Calculated properties

1. reidite (zirconium silicate), (001) surface plane, 13.3 Å slab: PBE+rVV10L (remark: doubtful: it includes the strain energy of another functional's geometry) surface energy per unit area 1.1 J/m2
2. half-Heusler TiNiSi(110) surface, 3.9 Å slab: PBE (remark: doubtful: it includes the strain energy of another functional's geometry) surface energy per unit area 2.2 J/m2
3. InTe (indium monotelluride) (P-6m2, hexagonal): optB86b-vdW calculated direct gap Eg,dir 0.160 eV; vs observed: InTe (tetragonal TlSe-type, I4/mcm): band gap = 0.4 eV (77 K, scanning tunnelling spectroscopy)
4. ordered Cs0.75Rb0.25F (Pm-3m, cubic): PBEsol total (electronic + ionic) dielectric constant 11
5. zinc-blende gallium bismuthide, Se-on-Bi substitution (Se_Bi), x_Se = 12.5%: PBE electronic DOS in a window of about ±0.4 eV centered on the Fermi energy 0.204 states/eV per atom
6. HfTiSi2 (P21/m), (010) surface, 3.7 Å film: PET-OMat-S (machine-learned potential) surface energy per unit area 1.9 J/m2
7. cotunnite (lead(II) chloride) (Pnma, orthorhombic), Au-on-Pb substitution (Au_Pb), sublattice concentration 1/8: PBEsol a 7.660 Å, lattice parameter b 4.333 Å, unit cell dimension c 9.268 Å, mean dopant-site bond length (CN = 7) 2.884 Å, relative change in volume per atom 0.216 %
8. NiFe(10-10) surface (R-3m, rhombohedral), 4.3 Å slab: PBE vacuum work function 4.2 eV
9. RhAsI (P3m1, trigonal), ultrathin sheet, layer number N = 1: PBE+D3(BJ) (remark: doubtful) vacuum work function 4.6 eV
10. ordered In0.5Ga0.5P(11-20) surface (P3m1, trigonal), 8.0 Å slab: PBEsol E_vac − E_VBM 5.4 eV
11. ordered In0.5Ga0.5S (R3m, rhombohedral): PBEsol+D3 (remark: doubtful: it includes the strain energy of another functional's geometry) enthalpy of formation -0.6 eV atom⁻¹
12. Bi2OSe2, neutral Se vacancy (V_Se) (4-fold site) in a sheet, 20-atom cell, chemical potentials of the pure elements: PBE ΔEf 1.0 eV
13. InGa2Al2As5 (R3m): PBEsol directional harmonic mean hole mass ⟨1/mh*⟩⁻¹ 0.117 m0
14. thenardite (sodium sulphate) (Fddd, orthorhombic), (010) surface plane, 4.9 Å slab: LDA E_vac − E_VBM 6.5 eV
15. WMoSe2Te2 (P-6m2), Bi substituting for Te, under +1.2% of biaxial strain in the (0001) plane, 12.5% Bi: r2SCANh calculated gap between the highest occupied and lowest unoccupied levels 0.000 eV
16. SnGeSb2Te5 (Cm), Br substituting for Te (site 2 of 5), 1 in 20: PBEsol (remark: doubtful: it includes the strain energy of another functional's geometry) energy of substitution -1.0 eV
17. CuO (cupric oxide) (P4_2/mmc, tetragonal), (101) surface plane, 10.1 Å slab: vdW-DF-cx electronic DOS in a window of about ±0.2 eV centered on the Fermi energy 0.602 states/eV per atom
18. Cd2V2O7 (C2/m): PBE enthalpy of formation -2.0 eV atom⁻¹
19. ordered Sb2Te0.5S2.5, ultrathin sheet: PET-MAD-S 1.6 (machine-learned potential) (remark: doubtful: it relaxed to a cell whose proportions differ from the given one's by over 8%) enthalpy of mixing from the two-dimensional end members Sb2Te3 and Sb2S3 of the same structure type 36.97 meV atom⁻¹
20. PbSnBi2(11-20) surface (P3m1, trigonal), 7.6 Å slab: PBE vacuum work function 3.9 eV
21. HfTa2ZrSi4 (Pmm2), Nb substituting for Ta (site 1 of 2), under +2% of biaxial strain in the (001) plane ({10-10} on the underlying hexagonal axes), 25% Nb: PBE electronic DOS in a window of about ±0.4 eV centered on the Fermi energy 0.482 states/eV per atom
22. PbCdSSe (R3m), neutral Pb vacancy, 28-atom cell, from the pure elements: MACE-MPA-0 (machine-learned potential) (remark: doubtful: it includes the strain energy of another functional's geometry) ΔEf 1.4 eV
23. cristobalite-type boron phosphate, Si-on-B substitution (Si_B), sublattice concentration 1/5: vdW-DF-cx total magnetic moment per cell 1 Bohr magnetons, highest spin magnetic moment among all atomic sites 0.252 Bohr magnetons
24. CsCl-type AlFe(110) surface, 10.1 Å slab: MEAM (force field) surface energy per unit area 1.7 J/m2
25. Al6P2NAs3 (P31m, trigonal), Er-on-Al substitution (Er_Al) (site 1 of 3), sublattice concentration 1/18: HSE06+D3(BJ) (remark: doubtful) calculated largest eigenvalue gap in the neighborhood of the Fermi level 1.277 eV
26. In3P2As (P3m1), neutral In vacancy (next to 3 As and 1 P), 24-atom cell: LDA avg. 1NN radial relaxation around the defect (+ outward, − inward) -0.364 Å, maximum displacement of a host atom from its unrelaxed position 0.379 Å
27. BeCdZnSe3(11-20) surface (P3m1, trigonal), 4.0 Å slab: PBEsol+D3(BJ) (remark: doubtful: it includes the strain energy of another functional's geometry) surface energy per unit area 0.5 J/m2
28. anti-K2NiF4-type Sr4Sb2O: HSE06 calculated largest eigenvalue gap in the neighborhood of the Fermi level 1.587 eV, calculated gap between the highest occupied and lowest unoccupied levels 1.587 eV
29. ZrO2 (zirconium dioxide), film with its surfaces parallel to the (100) planes, approximately 8 Å thick: RPBE electron affinity (EA) 3.5 eV
30. In2GaSb3(010) surface (Imm2, orthorhombic), 20.7 Å slab: PW91 electron affinity (EA) 4.2 eV
31. C49 hafnium disilicide(110) surface, 7.1 Å slab: r2SCAN electronic DOS in a window of about ±0.2 eV centered on the Fermi energy 0.361 states/eV per atom
32. Sc2AlN3 (Immm): r2SCAN a 3.067 Å, lattice parameter b 4.436 Å, unit cell dimension c 9.191 Å, D_calc 4.220 g/cc, ⟨dNN⟩ 2.129 Å, mean interatomic distance between aluminum and its 6 nearest neighbouring atoms 2.135 Å